We ran DFT-PBEsol on ScTaO4 [Pc] (-1% biaxial strain in the (010) plane) and found that its V/N is 10.6 Å^3/atom. We ran DFT-PBE on CuO [Fm-3m] (at 8 GPa) and found that its V/N is 9.2 Å^3/atom. As measured, CuO (C2/c) at ambient pressure has a volume of 9.85 Å³/atom (diffraction). When YSeH [#187] (+2.4% uniaxial strain parallel to [11-20]) is calculated with DFT (LDA), the V/N is 15.9 Å^3/atom. We ran MACE-MPA-0 (machine-learned potential) on AuCu3-type Bi3La and found that its V/N is 31.5 Å^3/atom. We ran PET-MAD-S 1.6 (machine-learned potential) on Pd2Pb3 [P-3m1] and found that its V/N is 24.0 Å^3/atom. We ran DFT-PBEsol on NbRuO4 [Cmmm] (+0.5% biaxial strain in the (010) plane) and found that its V/N is 11.1 Å^3/atom. When K2TaNbO6 [P4/mmm] (at 4 GPa) is calculated with DFT-PBEsol, the V/N is 12.4 Å^3/atom. We ran DFT-PBE on Pt2CoMn [#47] and found that its V/N is 14.0 Å^3/atom. When NiO [#131] (-2% uniaxial strain parallel to [100]) is calculated with DFT-PBE, the V/N is 9.9 Å^3/atom. In the lab, unstrained NiO (Fm-3m) shows a volume of 9.11 Å³/atom (diffraction). We ran DFT-PBEsol on Zr4Si3Ge [#10] and found that its V/N is 17.9 Å^3/atom. We ran SCAN on K2Be2AsP [P-6m2] and found that its V/N is 21.6 Å^3/atom. When Si5GeN8 [Pm] is calculated with DFT-r2SCAN, the V/N is 10.7 Å^3/atom. When V2Ti4ZrN7 [#160] ((0001) biaxial strain, ε = +2%) is calculated with GFN1-xTB (tight binding), the V/N is 9.1 Å^3/atom. We ran PET-MAD-S 1.6+D3(BJ) (machine-learned potential) on wurtzite GaN ((0001) biaxial strain, ε = +1%) and found that its V/N is 11.4 Å^3/atom. When unstrained GaN (P63mc) is measured, the volume is 11.52 Å³/atom (diffraction). We ran MACE-MPA-0 (machine-learned potential) on TlSbTi2O6 [#38] and found that its V/N is 13.4 Å^3/atom. When ScInAlGaN4 [P2/m] is calculated with DFT-PBEsol, the V/N is 10.4 Å^3/atom.